DFT results

We ran GFN1-xTB (tight binding) on Mo₂ReS₈Ti [Pmm2] and found that its N(E) within ~0.4 eV of E_F is 0.579 states/eV per atom.
When neutral hydrogen in an interstitial position in CaCoO₆Si₂ [C2/c] (40-atom supercell) is calculated with GGA-PBEsol, the net spin magnetisation per cell is 11 μB and the maximum atom-resolved spin moment is 2.461 μB.
We ran GGA-PBEsol on ordered Sn₀.₅Si₀.₂₅Ge₀.₂₅O₂ [C2] and found that its mass density is 4.112 g/cm^3, its mean nearest-neighbour (NN) spacing is 1.750 Å, its unit-cell edge length a is 7.004 Å, its length of lattice vector b is 7.000 Å, its lattice parameter c is 7.678 Å and its lattice angle β of the conventional cell is 90.36 °.
We ran MACE-MPA-0 (machine-learned potential) on an oxygen substitutional on nitrogen (site 2 of 4) in N₈Sc₇Y [P2/m] (1/16 substitution) and found that its ΔE_sub is -3.42 eV.
We ran r²SCAN on SrCuSb [P63/mmc] and found that its unit-cell edge length a is 4.514 Å and its lattice parameter c is 8.896 Å. When it is measured, a = 4.527, c = 8.752 Å (powder, X-ray diffraction).
When a silicon substitutional on gallium in a sheet of GaSe (in-plane biaxial strain ε = +2%, substitution fraction 1/18) is calculated with GGA-PBEsol, the ΔE_sub is 1.64 eV.
We ran PBE+D3(BJ) on neutral selenium on the sulfur site in ordered GaSe₀.₇₅S₀.₂₅ [P3m1] (32-atom host supercell, chemical potentials taken from the elemental phases) and found that its defect formation enthalpy ΔH_f is 0.26 eV.
We ran PET-OMat-S (machine-learned potential) on ILi₄N [R3̄m] and found that its heat of formation is -0.69 eV/atom.
We ran PBE+D3(BJ) on ordered MoS₁.₇₅Se₀.₂₅ [P3m1] and found that its shear modulus (VRH average) is 45.09 GPa, its VRH-averaged elastic modulus E is 108.6 GPa, its elastic stiffness constant C11 is 225.8 GPa and its elastic stiffness constant C12 is 52.98 GPa.
We ran LDA on Br substituting for Se (site 2 of 3) in HfSnSSe3 [P3m1] (16.7% Br) (remark: doubtful) and found that its net spin magnetisation per cell is 0.000 μB and its maximum atom-resolved spin moment is 0.000 μB.
When Cu₂S₂Se₂W [Fmm2] is calculated with LDA, the m_h* (harmonic average over directions) is 0.662 mₑ.
When YTaGa2As2 [F222] is calculated with GGA-PBEsol, the mean atomic volume is 17.8 A^3/atom.
When a germanium substitutional on phosphorus (next to 4 Nb and 2 Ta) in ordered Ta₀.₅Nb₀.₅P [Imm2] (1/18 substitution) is calculated with GGA-PBEsol (remark: doubtful: it includes the strain energy of another functional's geometry), the ΔE_sub is 1.76 eV.
When the (110) surface of GeSiO4 [C2221] (10.0 Å film) is calculated with PBE0@PBE, the calculated electronic band gap is 6.47 eV.
We ran r²SCAN on neutral hafnium on the tantalum site (site 1 of 2) in ordered Hf₀.₅Zr₀.₅TaSi₂ [Pmm2] (32-atom supercell) and found that its N(E) within ~0.4 eV of E_F is 0.434 states/eV per atom.
When a neutral nitrogen self-interstitial in AlN₅Sc₃Y [Cm] (30-atom supercell) is calculated with r²SCAN, the maximum host-atom displacement is 0.660 Å.
When zinc-blende CSn is calculated with AM05, the calculated electronic band gap is 0.87 eV.
We ran GGA-PBEsol on the neutral aluminum vacancy in ordered MgGa₀.₅Al₁.₅O₄ [R3̄m] (28-atom supercell) and found that its net spin magnetisation per cell is 3 μB and its maximum atom-resolved spin moment is 0.462 μB.
When ordered Zr₀.₅Ti₀.₅Ge [Pmma] is calculated with BLYP, the N(E) within ~0.4 eV of E_F is 0.539 states/eV per atom.
When the (100) surface plane of BaBiSr [Imm2] (film 5.1 angstroms in thickness) is calculated with PET-MAD-S 1.6+D3(BJ) (machine-learned potential), the surface energy is 0.41 J m⁻².
We ran MACE-MPA-0 (machine-learned potential) on SrPbLa4O8 [Amm2] and found that its mean atomic volume is 17.9 A^3/atom.
We ran r²SCAN+D3(BJ) on an arsenic substitutional on sulfur (site 3 of 3) in ordered WS₀.₇₅Se₁.₂₅ [P3m1] (11.1% As-doped) and found that its calculated occupied-unoccupied gap is 0.000 eV.
When Ti2SiGe [C2/m] is calculated with GGA-PBEsol, the N(E) within ~0.2 eV of E_F is 0.505 states/eV per atom and the ⟨v_F⟩ is 3.565 10⁵ m/s.
When Sn3Si2GeO12 [P2] is calculated with SevenNet-0 (machine-learned potential), the highest phonon frequency at q = 0 for the cell used in the calculation is 1051 cm^-1.
When the neutral platinum vacancy in a sheet of PtSe₂ (36-atom supercell) is calculated with GGA-PBEsol, the calculated maximum gap around the Fermi energy is 0.452 eV and the calculated occupied-unoccupied gap is 0.452 eV.
When a 2D slab of ordered AlSe₀.₅S₀.₅ [P6₃mc] (2-layer slab) is calculated with HSE06 (remark: doubtful), the ionization potential is 6.34 eV.
We ran MS2 on the (001) surface of keatite (SiO2) [P43212] (9.1 Å film) (remark: doubtful: it includes the strain energy of another functional's geometry) and found that its surface energy is 2.16 J m⁻². As measured, SiO2 (amorphous) has a mean surface energy of 0.26 J/m² (296 K, total surface energy (enthalpy), heat of solution).
We ran rSCAN on the (101̄0) surface plane of WZ AsGa (film 3.5 angstroms in thickness) (remark: doubtful: it includes the strain energy of another functional's geometry) and found that its surface energy is 0.50 J m⁻². Measurements on AsGa (zinc-blende, F-43m) find a surface energy of 0.86 J/m² ((110) face).
We ran GGA-PBEsol on the (001) surface plane of AsCoLi [P4/nmm] (film 18.2 angstroms in thickness) and found that its surface energy is 0.43 J m⁻².
We ran PBE0@PBE on the (111) surface plane of Mg₃P₂ [Pn3̄m] (film 13.9 angstroms in thickness) and found that its calculated min. direct gap is 2.707 eV. As measured, bulk Mg3P2 (Ia-3) has a band gap of 1.6 eV (approximate value).
When a platinum substitutional on nickel (next to 8 Ni and 4 Si) in GaNi₆Si [P4/mmm] (16.7% Pt-doped) is calculated with RPBE, the net spin magnetisation per cell is 0.992 μB and the maximum atom-resolved spin moment is 0.203 μB.
When the (010) surface plane of GeO₄V [Cmmm] (film 6.4 angstroms in thickness) is calculated with GGA-PBE, the surface energy is 0.26 J m⁻².